compound	space group	functional	remark	ΔH_f [eV/atom]	lab value
Ge2I6Mg	No. 12	rVV10	-	-0.95	-
AsBi4GaIn4	No. 44	PET-OMat-S (machine-learned potential)	-	0.00	-
O8Sn3Zr	No. 47	TM	doubtful: it includes the strain energy of another functional's geometry	-2.26	-
ZnInAsS	R3m	PET-OMAD-S (machine-learned potential)	-	-0.41	-
In2SSe2	No. 44	r2SCAN	-	-0.69	-
BaAg2S2	I4/mmm	SevenNet-0 (machine-learned potential)	-	-0.88	-
ZrHf2B6	P6/mmm	HSE06	doubtful: it includes the strain energy of another functional's geometry	-1.09	-
HfPtO4	I41md	HSE06	-	-2.00	-
Ga2S8Zn5	No. 119	r2SCAN	-	-0.94	-
SiTi6Zn	No. 200	BEEF-vdW	-	-0.26	-
AgF2K	No. 166	BEEF-vdW	-	-2.02	-
Mg2Y	No. 191	MACE-MPA-0 (machine-learned potential)	-	-0.08	Mg2Y (P63/mmc): formation enthalpy -36.01 kJ/mol (calorimetry)
Mo3Ru2Cu3	Amm2	PBEsol	-	0.26	-
GeLa3Te2	No. 164	r2SCAN	-	-1.62	-
Mn2Co2HfZrSi4	C222	PET-OMat-S (machine-learned potential)	-	-0.64	-
Ba4NiZn	P4/mmm	r2SCAN	-	0.02	-
Al2InGa	P4/mmm	SevenNet-l3i5 (machine-learned potential)	-	0.10	-
TiSn2S3Se3	P3m1	vdW-DF-cx	doubtful: it includes the strain energy of another functional's geometry	-0.71	-
ordered Hf2Te0.25Se0.25S0.5	No. 44	PBEsol	-	-0.87	-
CGeSiSn	No. 115	BEEF-vdW	-	0.53	-
TaTi2W3	No. 38	LDA	doubtful: it includes the strain energy of another functional's geometry	-0.03	-
Ti2WAl3	P-3m1	PBEsol	-	-0.24	-
HfScInAl	I4/mmm	PBEsol	-	-0.35	-
Al4NbZr	No. 191	vdW-DF-cx	-	-0.29	-